Computed values

Compound  Symmetry  Case  Method  Remark  Result  measured
(100) tetragonal BiMgK surface  P4/nmm  9.7 Å thick film  DFT-r2SCAN  -  calculated band gap 0.90 eV  bulk BiMgK (P4/nmm): band gap = 0.02 eV (single crystal, 5.2 K, scanning tunnelling spectroscopy)
PbCdS2  Pmn21  (100) surface, 7.7 Å film  DFT (LDA)  -  electron affinity 3.98 eV  -
Ir  -  -  DFT (LDA)  -  N(E) within ~0.4 eV of EF 0.916 states/eV per atom; unscreened plasma energy averaged over polarisation directions 10.98 eV; bulk resistivity × MFP, directional mean 3.607 10⁻¹⁶ Ω m²  Ir (Fm-3m): product of resistivity and mean free path = 3.8 10⁻¹⁶ Ω m² (film, 295 K, by Fuchs' model, Fuchs-Sondheimer fit of resistivity against thickness)
PtCu2  P21/m  -  DFT-PBEsol  -  N(E) within ~0.2 eV of EF 0.449 states/eV per atom  -
(101) tetragonal NiNbSi surface  P42/mmc  6.6 Å thick film  AM05  -  vacuum work function 3.14 eV  -
(11-20) rhombohedral FeNi surface  R-3m  8.7 Å thick film  EAM (force field)  -  surface energy per unit area 1.85 J m⁻²  -
monoclinic PtHfS4  P2/m  -  r2SCAN+rVV10  doubtful: the cell's symmetry or starting geometry may have kept it from a lower structure  calculated band gap 0.84 eV  -
(001) monoclinic WMgO4 surface  -  4.9 Å thick film  DFT-PBEsol  -  ionization potential 7.78 eV  -
rhombohedral NbTaLi2O6  R3  Li_Nb^{×} center, 40-atom simulation cell, with respect to the elemental phases  DFT (LDA)  -  E_form 13.57 eV  -
orthorhombic Ni4Co3FeB4  Amm2  -  DFT-r2SCAN  -  calculated band gap 0.00 eV  -
(100) epsilon-SnAg3 surface  -  7.3 Å thick film  DFT-PBE  -  surface energy per unit area 0.59 J m⁻²  -
hexagonal AlScIn2O6  P-6m2  In_Al^{×} center, 40-atom simulation cell, with respect to the elemental phases  DFT-PBEsol  doubtful  E_form 3.68 eV  -
hexagonal-diamond Ge  -  -  PW91  -  volume per atom 24.1 Å³/atom  Ge (Fd-3m): volume = 22.64 Å³/atom (298 K, diffraction)
tetragonal Rb2FCl  P4/mbm  -  DFT-PBE  -  volume per atom 29.0 Å³/atom  -
(11-20) hexagonal ZnLiSb surface  P63mc  4.3 Å thick film  DFT (LDA)  -  electron affinity 3.54 eV  -
(001) cubic ZrN surface  -  9.1 Å thick film  WC  doubtful: it includes the strain energy of another functional's geometry  surface energy per unit area 1.66 J m⁻²  -